{"formula": "LuSeF", "sg": "P-6m2", "xc": "r2SCAN+D3(BJ)", "static ε_r": 17.4}
{"formula": "CuAgCd", "sg": "I4mm", "xc": "HSE06", "electronic density of states near the Fermi level (within about 0.2 eV) [states/eV per atom]": 0.239}
{"formula": "Al4Ti2Y", "sg": "I4/mmm", "xc": "TPSS", "electronic density of states near the Fermi level (within about 0.2 eV) [states/eV per atom]": 1.007}
{"formula": "TaNb3BC3", "sg": "Cm", "xc": "r2SCAN", "mean bond length at the B site for 2-fold coordination [Å]": 1.764, "mean bond length at the C site for 2-fold coordination [Å]": 2.105}
{"formula": "Sr2BaTe3", "sg": "P-3m1", "xc": "HSE06+BSE", "refractive index at 589 nm including excitonic effects": 2.895}
{"formula": "SnHfO4", "sg": "I-4m2", "xc": "M08-SO", "theoretical band gap E_g [eV]": 7.71}
{"formula": "Sn3Ge2Pb", "sg": "I-4m2", "xc": "r2SCAN", "formation energy [eV/atom]": 0.10}
{"formula": "molybdenum monophosphide (MoP)", "sg": "P-6m2", "case": "(0001) biaxial strain, ε = +1%", "xc": "WC", "cell volume per atom [A^3/atom]": 14.5, "lab value": "unstrained MoP (P-6m2): volume = 14.35 Å³/atom (diffraction)"}
{"formula": "PbCl2", "sg": "P21/m", "xc": "HSE06", "cell length a [Å]": 5.566, "b [Å]": 4.560, "cell parameter along the c axis [Å]": 7.573, "crystal density [g cm⁻³]": 5.068, "average nearest-neighbor distance [Å]": 2.890, "cell angle beta (conventional cell) [°]": 108.5, "lab value": "PbCl2 (cotunnite, Pnma): density = 5.8 g/cm³"}
{"formula": "CsAg2F3", "sg": "Immm", "xc": "r2SCAN+SOC", "theoretical minimum vertical band gap [eV]": 1.742}
{"formula": "Ga2AgPdLa", "sg": "I-4m2", "xc": "r2SCAN", "electronic density of states near the Fermi level (within about 0.2 eV) [states/eV per atom]": 0.754}
{"formula": "Bi2AsS", "sg": "R-3m", "xc": "MS-B86bl", "cell volume per atom [A^3/atom]": 26.1}
{"formula": "CdGeBi2", "sg": "I-42d", "xc": "LDA", "cell volume per atom [A^3/atom]": 33.0}
{"formula": "Ag2CaS2", "sg": "I4/mmm", "xc": "r2SCAN", "cell volume per atom [A^3/atom]": 20.4}
{"formula": "Zr3Al3Si2C4", "sg": "P-3m1", "xc": "mBEEF", "electronic density of states near the Fermi level (within about 0.4 eV) [states/eV per atom]": 0.229}
{"formula": "HgZn3Se2STe", "sg": "Pm", "xc": "r2SCAN+D4", "remark": "doubtful: it includes the strain energy of another functional's geometry", "E_mix (ref. Hg4Se2STe and Zn4Se2STe, both Pm) [meV atom⁻¹]": 22.39}